Computed values

Q: What does rev-vdW-DF2 give for ZrTaSn<sub>2</sub>S<sub>8</sub> [P2/m]?
A: The calculated energy gap is 0.00 eV.

In experiments on unstrained NbTe2 (C2/m), the band gap is 0 eV (a metal, no gap).
Task: estimate the PBEsol result for distorted 1T-niobium ditelluride (+2.25% uniaxial strain along [010], other dimensions held).
Answer: calculated energy gap 0.00 eV

Task: estimate the r2SCAN+rVV10 result for Pb<sub>4</sub>S<sub>3</sub>Se [Amm2].
Answer: calculated energy gap 1.30 eV

Task: estimate the HSE06 result for BaCuZn<sub>2</sub> [R3m].
Answer: calculated energy gap 0.00 eV

Task: estimate the vdW-DF result for RuBiO<sub>3</sub> [Pm-3m] (on the lattice of CrBiO3).
Answer: calculated energy gap 0.00 eV

Task: estimate the LDA result for SrTiF<sub>6</sub> (strontium hexafluorotitanate) [Fm-3m].
Answer: calculated energy gap 4.89 eV

Experiment gives GeBiSbTe4 (trigonal, R-3m) a band gap of 0.2 eV.
Task: estimate the r2SCANh result for GeBiSbTe₄ [P2₁/m, #11].
Answer: calculated energy gap 0.89 eV

Q: What does MGGAC give for Cs<sub>2</sub>MgZnAg<sub>2</sub>S<sub>4</sub> [C222]?
A: The calculated energy gap is 2.95 eV.

Q: What does r²SCAN give for AgPdSn [F-43m]?
A: The calculated energy gap is 0.00 eV.

Q: What does HSE06 give for BaAl2HfO6 [R-3]?
A: The calculated energy gap is 5.58 eV.

Task: estimate the HISS result for YScTi<sub>2</sub>V<sub>2</sub>Ir<sub>4</sub> [C222] (-3% biaxial strain in the (001) plane).
Answer: calculated energy gap 0.00 eV

Task: estimate the HSE06 result for PtPd2Au [P4/mmm] (+2% biaxial strain in the (001) plane).
Answer: calculated energy gap 0.00 eV

Q: What does PBEsol give for Cr<sub>3</sub>SnN [Pm-3m]?
A: The calculated energy gap is 0.00 eV.

Task: estimate the HSE06 result for Hf<sub>6</sub>GaN [R-3].
Answer: calculated energy gap 0.00 eV

Q: What does PBEsol give for AuAg<sub>8</sub> [I4/mmm] (+0.5% biaxial strain in the (001) plane)?
A: The calculated energy gap is 0.00 eV.

Q: What does HSE06 give for CdIn<sub>2</sub>SnAs<sub>3</sub>P [Cm] (Cm order with 50% unlike pairs)?
A: The calculated energy gap is 0.32 eV.

Q: What does HSE06@PBE give for Sn<sub>2</sub>SSe [Pmc2<sub>1</sub>]?
A: The calculated energy gap is 0.85 eV.

Task: estimate the evGW0@r2SCAN result for CH4N2Te [Pnma].
Answer: calculated energy gap 5.00 eV

Q: What does PBEsol+DMFT give for Nb<sub>3</sub>WS<sub>6</sub> [R3]?
A: The calculated energy gap is 0.00 eV.

Task: estimate the HSE06 result for Cs2UO2Cl4 [C2/m] (+2.25% biaxial strain in the (001) plane, other dimensions held).
Answer: calculated energy gap 4.21 eV

In experiments on ZrI2 (α (β-MoTe2 type), P21/m), the band gap is 0.1 eV (approximate, electrical).
Q: What does LDA give for ZrI<sub>2</sub> (zirconium diiodide) [R3m]?
A: The calculated energy gap is 0.45 eV.

Task: estimate the r²SCAN result for Ag<sub>2</sub>HfCl<sub>6</sub> [R-3].
Answer: calculated energy gap 3.42 eV

Q: What does r²SCAN give for RuFe<sub>2</sub>ZnC [P4/mmm]?
A: The calculated energy gap is 0.00 eV.

Q: What does HSE06+D3(BJ) give for PtNb<sub>2</sub>S<sub>4</sub>Se<sub>2</sub> [C2/m] (+2.4% biaxial strain in the (010) plane)?
A: The calculated energy gap is 0.00 eV.

Task: estimate the MGGAC result for CaZrN<sub>2</sub> [P4/nmm].
Answer: calculated energy gap 2.20 eV

Task: estimate the r2SCAN+rVV10+SOC result for Sc<sub>4</sub>PtAuAg<sub>6</sub> [I4mm].
Answer: calculated energy gap 0.00 eV

Task: estimate the HISS result for C3S8 [P-1] (at 1 GPa).
Answer: calculated energy gap 2.40 eV

Experimentally, unstrained Ta2O5 (phase not stated) has a band gap of 3.9 eV.
Q: What does mBJ give for Ta<sub>2</sub>O<sub>5</sub> (tantalum pentoxide) [C2/m] (+4.5% shear strain between [001] and [010])?
A: The calculated energy gap is 4.62 eV.

Q: What does LDA give for MgZnMo<sub>2</sub>N<sub>4</sub> [P-3m1] (-3.6% uniaxial strain along [0001])?
A: The calculated energy gap is 0.55 eV.

Task: estimate the revM06 result for LaAuTe2 [Pc].
Answer: calculated energy gap 3.25 eV

Task: estimate the HSE06 result for IrCo<sub>5</sub> [P-62m].
Answer: calculated energy gap 0.00 eV

Task: estimate the TPSSh result for PdSeBr [C2/m].
Answer: calculated energy gap 1.24 eV